Simulation summary

r2SCAN+rVV10 gives Mg6SeSTe4 (C2/m) a volume of 23.6 Å³ per atom.
r²SCAN gives IrKS2 (R3m, No. 160) a mean electron mass of 0.44 electron masses.
rSCAN gives ZnLiPS4 (I-4, No. 82) a volume of 21.3 Å³ per atom. As measured, ZnLiPS4 (I-4) has a volume of 20.96 Å³/atom (diffraction).
DFT-LDA gives BaSnF6 (Cmme) (remark: doubtful: it includes the strain energy of another functional's geometry) an energy of formation of -3.27 eV per atom.
rev-vdW-DF2 gives Ga2SrS2Se2 (Cccm, No. 66) (remark: doubtful: it includes the strain energy of another functional's geometry) an energy of formation of -1.17 eV per atom.
r²SCAN gives CuCsF5 (Immm, No. 71) a bulk modulus of 29 GPa.
GGA-PBEsol predicts that NbTi4HfN6 (P4/mmm, No. 123) has a volume of 9.9 Å³ per atom.
DSH predicts that Cu2CdSiS2Se2 (Fmm2) (at 1 GPa) has a computed smallest direct gap of 2.406 eV.
GGA-PBEsol gives HfScCoNi (Amm2) a bulk modulus of 133 GPa.
GGA-PBEsol gives ordered Sr0.5Ca0.5S3 (P-4, No. 81) a volume of 20.3 Å³ per atom.
HISS predicts that AlY2Si2 (Immm, No. 71) (biaxially strained by +1% in the (001) plane, cell otherwise fixed) (remark: without LO-TO splitting) has a top optical phonon of 384 cm⁻¹.
GGA-PBEsol predicts that Mg2CdZnTe4 (Cm) (+1.5% uniaxial strain along [010]) has a static permittivity of 9.6.
LAK gives BaRaSe2 (P4/mmm) (1 + 1 superlattice) a hole mass (harmonic mean over directions) of 0.566 m_e.
r²SCAN predicts that Au4Pd4Ge (I4/mmm, No. 139) has a density of states within about 0.2 eV of the Fermi level of 0.370 states/eV per atom.
HSE gives Pt3Ta (Fmmm, No. 69) a density of states within about 0.4 eV of the Fermi level of 0.283 states/eV per atom and a highest zone-centre vibration of the computed cell of 187.2 cm⁻¹.
MS-PBEl predicts that PtRu (P4/nmm, No. 129) has an energy of formation of -0.05 eV per atom.
GGA-PBEsol gives TaLiNaCsS4 (I-4, No. 82) (at p = 1 GPa) a static permittivity of 7.9.
HSE predicts that PbIn2ZnCl6 (R3, No. 146) (remark: without LO-TO splitting) has a top optical phonon of 267 cm⁻¹.
DFT-LDA gives V2NbHfC4 (Pmm2, No. 25) a density of states within about 0.2 eV of the Fermi level of 0.440 states/eV per atom.
GGA-PBEsol gives Ta2PdSi2 (Immm) a density of states within about 0.2 eV of the Fermi level of 0.289 states/eV per atom, a shear modulus (Hill average) of 115.1 GPa, a Young's modulus (Hill average) of 294.6 GPa, a Poisson's ratio (Hill average) of 0.280, a longitudinal speed of sound in a polycrystal of 5.668 km/s and a transverse speed of sound in a polycrystal of 3.133 km/s.
LDA+SOC gives CrAu2Pd (P4/mmm) a net moment of 1.02 μB per atom.
GGA-PBEsol gives Ru2SrAs2 (I4/mmm, No. 139) an energy of formation of -0.67 eV per atom.
HSE06+D3 gives GaCl3 (P-1, No. 2) (at p = 1.5 GPa) a computed smallest direct gap of 5.445 eV.
r²SCAN predicts that CuRh2Ir2 (Cm, No. 8) (at p = 20 GPa) has a lattice constant a of 8.291 Å, a lattice constant b of 3.710 Å, a lattice constant c of 5.864 Å, a density of 17.02 g/cm³, a mean distance to the nearest neighbour of 2.604 Å and a shortest distance from Cu to its first shell of neighbours of 2.602 Å.
HSE gives BaSrPdAg (Amm2) (-1% biaxial strain in the (001) plane) a lowest optical phonon at the zone centre (negative if imaginary) of 60.52 cm⁻¹.
SG4 predicts that Zn2PdLa2 (C2/m, No. 12) has a density of states within about 0.4 eV of the Fermi level of 0.686 states/eV per atom.
GGA-PBEsol predicts that Mn2Nb5 (R-3m) has an elastic constant C33 of 291.3 GPa, an elastic constant C44 of 80.95 GPa, a Poisson's ratio (Hill average) of 0.352, a longitudinal speed of sound in a polycrystal of 5.773 km/s, a transverse speed of sound in a polycrystal of 2.758 km/s and an elastic Debye temperature of 371.0 K.
vdW-DF2 gives GaAl2Sc3N6 (P3m1, No. 156) a mean electron mass of 0.30 electron masses.
r²SCAN gives CuSr2LiO4 (P4/mmm, No. 123) (remark: doubtful) a static permittivity of 14.0.
SCAN gives ordered LaSn0.25Ge0.75 (Cm, No. 8) ((010) biaxial strain, ε = -1%) a density of states within about 0.2 eV of the Fermi level of 0.794 states/eV per atom.
r2SCAN+rVV10 gives PtSnSeS2 (C2/m) (-2.25% biaxial strain in the (010) plane) a volume of 23.6 Å³ per atom.
WC predicts that BaCaS2 (R-3m) (-0.8% biaxial strain in the (0001) plane) (remark: without LO-TO splitting) has a top optical phonon of 250 cm⁻¹.